DFT results

ScCu2 in I4/mmm / DFT (r2SCAN) / volume: 14.8 Å³ per atom
Sc2ZrN3 in Immm / DFT (r2SCAN) / volume: 11.6 Å³ per atom
C2SF6 in P21/m / r2SCAN+rVV10 / volume: 13.0 Å³ per atom
TeF6 in Pnma / r2SCAN+rVV10 / volume: 13.7 Å³ per atom
Ba2InNbO6 in Fm-3m / r2SCAN+rVV10 / volume: 14.2 Å³ per atom
rubidium niobate in R3m, NM calculation / DFT (r2SCAN) / volume: 13.7 Å³ per atom; vs measured: RbNbO3 (P-1): volume 17.27 Å³/atom (diffraction)
pyrophanite (MnTiO3) in R-3 / hybrid DFT (HSE06) / volume: 10.8 Å³ per atom; vs measured: volume 10.89 Å³/atom (diffraction)
V2PdN in P63/mmc / DFT (r2SCAN) / volume: 11.5 Å³ per atom
Ni4Cd in I4/m / DFT (r2SCAN) / volume: 12.2 Å³ per atom
KCu4As2 in R-3m / DFT (r2SCAN) / volume: 17.8 Å³ per atom
GaCr3S6 in I41/amd / DFT (r2SCAN) / volume: 18.5 Å³ per atom
hexagonal lithium zinc antimonide / DFT (r2SCAN) / volume: 20.2 Å³ per atom
VMn2NiAs2 in Pmc21 / DFT (r2SCAN) / volume: 14.2 Å³ per atom
Sr4V4O11 in Pm / r2SCAN+U / volume: 12.4 Å³ per atom
olivine-type calcium thiosilicate / DFT (r2SCAN) / volume: 24.7 Å³ per atom
SiAs4Te7 in P-3m1 / r2SCAN+rVV10 / volume: 27.4 Å³ per atom
ZnPo in F-43m / r2SCAN+rVV10 / volume: 31.1 Å³ per atom; vs measured: volume 31.39 Å³/atom (diffraction)
Zn2TeSe in P-4m2 / DFT (r2SCAN) / volume: 25.6 Å³ per atom
Cu2HgSnTe2S2 in C2 / r2SCAN+rVV10 / volume: 25.1 Å³ per atom
delafossite LaCuO2 in R-3m / r2SCAN+U / volume: 18.1 Å³ per atom; vs measured: volume 18.10 Å³/atom (diffraction)
Ba2Ca2P2O in I4/mmm / r2SCAN+rVV10 / volume: 25.4 Å³ per atom
CaBeO2 in I-42d / DFT (r2SCAN) / volume: 10.1 Å³ per atom
Ag4TeSe2 in C2/m / DFT (r2SCAN) / volume: 24.7 Å³ per atom
Co4GaSn3 in R3 / DFT (r2SCAN) / volume: 14.8 Å³ per atom
Hf4TcZn3 in P4/mmm / DFT (r2SCAN) / volume: 17.6 Å³ per atom
Hf4C3 in R-3m / DFT (r2SCAN) / volume: 14.2 Å³ per atom
AlB in R3m / DFT (r2SCAN) / volume: 11.1 Å³ per atom
LiSm2OsO6 in P21/c / DFT (r2SCAN) / volume: 11.9 Å³ per atom
KLiZrSe3 in Cmcm / hybrid DFT (HSE06) / volume: 25.0 Å³ per atom
tungstia in P4/nmm / DFT (r2SCAN) / volume: 13.9 Å³ per atom; vs measured: volume 13.83 Å³/atom (diffraction)
YMnSi in P4/nmm / DFT (r2SCAN) / volume: 19.3 Å³ per atom
Ga8As7N in F-43m / DFT (r2SCAN) / volume: 21.1 Å³ per atom